Computed values

Task: estimate the r²SCAN result for Sb substituting for W (site 2 of 4) in WSiC2 [R3m] (6.25% Sb).
Answer: length of lattice vector a 3.124 angstrom, c-axis lattice parameter 66.18 angstrom, ⟨d⟩ from the doped site to its 4 NNs 2.211 angstrom and per-atom volume change ΔV/V0 0.786 %

Task: estimate the r²SCAN result for Ge on the Pb site in pyrite-type O₂Pb (25% Ge substitution).
Answer: length of lattice vector a 5.199 angstrom, ⟨d⟩ from the doped site to its 6 NNs 1.929 angstrom and per-atom volume change ΔV/V0 -9.142 %

Task: estimate the r²SCAN result for Pd on the Pt site in AlPt₂ [Fm3̄m, No. 225] (substitution level 1/16).
Answer: length of lattice vector a 5.777 angstrom, ⟨d⟩ from the doped site to its 4 NNs 2.506 angstrom and per-atom volume change ΔV/V0 0.024 %

Task: estimate the r²SCAN result for Ba on the K site in CsKSnZn [Amm2, No. 38] (substitution level 1/8).
Answer: length of lattice vector a 6.577 angstrom, cell length b 11.59 angstrom, c-axis lattice parameter 8.504 angstrom, ⟨d⟩ from the doped site to its 15 NNs 4.184 angstrom and per-atom volume change ΔV/V0 -0.736 %

Q: What does r²SCAN give for Si on the Al site in AlF₆LiRb₂ [P3̄m1, No. 164] (substitution level 1/6)?
A: The length of lattice vector a is 5.962 angstrom, the c-axis lattice parameter is 4.957 angstrom, the ⟨d⟩ from the doped site to its 6 NNs is 1.708 angstrom and the per-atom volume change ΔV/V0 is 4.658 %.

Q: What does r²SCAN give for an atomically thin sheet of In₂Po₅?
A: The length of lattice vector a is 4.478 angstrom, the cell length b is 17.31 angstrom and the thickness between the outermost atoms is 4.323 angstrom.

Q: What does HSE06 give for O substituting for F in Cs3GaF6 [R-3] (1 in 24)?
A: The length of lattice vector a is 6.798 angstrom, the c-axis lattice parameter is 16.12 angstrom, the mean shortest interatomic distance from the doping site is 1.941 angstrom and the per-atom volume change ΔV/V0 is 0.381 %.

Q: What does r²SCAN give for Zn substituting for Cu in CuAlS2 [P-4m2] (1 in 16)?
A: The length of lattice vector a is 3.716 angstrom, the c-axis lattice parameter is 5.331 angstrom, the ⟨d⟩ from the doped site to its 4 NNs is 2.327 angstrom and the per-atom volume change ΔV/V0 is 0.461 %.

Q: What does HSE06 give for P on the O site (site 1 of 5) in monoclinic InO₄V [C2/m, No. 12] (substitution level 1/32)?
A: The length of lattice vector a is 10.38 angstrom, the cell length b is 9.605 angstrom, the c-axis lattice parameter is 7.128 angstrom, the mean shortest interatomic distance from the doping site is 2.239 angstrom and the per-atom volume change ΔV/V0 is 3.849 %.

Task: estimate the r²SCAN result for S on the I site in IORb₃ [P6₃/mmc, No. 194] (substitution level 1/6).
Answer: length of lattice vector a 7.701 angstrom, c-axis lattice parameter 6.775 angstrom, ⟨d⟩ from the doped site to its 18 NNs 4.132 angstrom and per-atom volume change ΔV/V0 -5.106 %

Task: estimate the PBEsol result for O₈U₃ [P3̄1m, No. 162].
Answer: length of lattice vector a 6.401 angstrom, c-axis lattice parameter 4.131 angstrom, volumetric mass density 9.541 g/cm3, avg. NN distance rNN 2.118 angstrom and mean nearest-neighbour (NN) distance of uranium for a coordination number of 6 2.187 angstrom
Experimentally, it has a = 6.815, c = 4.136 Å (diffraction). Experimentally, O8U3 (orthorhombic, Amm2) has a density of 8.39 g/cm³ (theoretical (fully dense)).

Task: estimate the r²SCAN result for Ti substituting for Zr in La2Zr2O7 [Fd-3m] (1 in 8).
Answer: length of lattice vector a 10.77 angstrom, ⟨d⟩ from the doped site to its 6 NNs 1.996 angstrom and per-atom volume change ΔV/V0 -1.304 %